Simulation summary

In the lab, unstrained Y2Ge2O7 (P43212) shows a volume of 13.01 Å³/atom (295 K, diffraction). r2SCAN meta-GGA gives Y₂Ge₂O₇ [C2/m] ((001) plane strained biaxially by -1%) a volume of 14.0 Å³ per atom.
As measured, unstrained ScS (Fm-3m) has a volume of 17.23 Å³/atom (diffraction). HSE06 hybrid DFT predicts that rock-salt ScS [Fm-3m] (+2.4% uniaxial strain along [110]) has a volume of 17.6 Å³ per atom.
r2SCAN meta-GGA predicts that Lu₂InSe [R-3m] has a volume of 24.6 Å³ per atom.
PET-OMat-S+D3(BJ) (machine-learned potential) gives BiSb₃S₄Te₂ [Cm] a volume of 26.8 Å³ per atom.
HSE06 hybrid DFT gives EuNiZnAl2 [Fmm2] a volume of 19.1 Å³ per atom.
GGA-PBEsol gives ScAl₂ [P6/mmm] a volume of 17.9 Å³ per atom.
AM05 predicts that Al₄Sb₃As [R-3m] has a volume of 21.7 Å³ per atom.
PBEsol0 predicts that Cd₂Hg₂ZnS₅ [I-4m2] ((001) plane strained biaxially by -1.5%) has a volume of 23.3 Å³ per atom.
HSE06 hybrid DFT gives Cu₃Ni₃Sn₂ [Fmmm] ((100) plane strained biaxially by +3%) a volume of 13.4 Å³ per atom.
GAM gives Ba₃Bi₄O₉ [R32] a volume of 21.4 Å³ per atom.
When InLaAg2 (Fm-3m) is measured, the volume is 22.90 Å³/atom (diffraction). GGA-PBEsol predicts that InLaAg₂ [Fm-3m] has a volume of 22.4 Å³ per atom.
GGA-PBEsol predicts that Be2CdHgS4 [I-4] has a volume of 18.7 Å³ per atom.